r2SCAN predicts that calcium metavanadate (space group C2/m) (ε<sub>biax</sub> = -4.5% in the (001) plane) has a b-axis length of 3.472 angstrom, a c of 7.417 angstrom, a D<sub>calc</sub> of 3.238 g/cm3, a mean nearest-neighbour (NN) spacing of 1.763 angstrom, a smallest first-neighbour distance of oxygen of 1.617 angstrom and a largest O–ligand distance in the first coordination shell of 2.054 angstrom. As measured, CaV2O6 (C2/m) has a = 10.063, b = 3.674, c = 7.04 Å (powder, synchrotron X-ray diffraction, on the paper's own axes).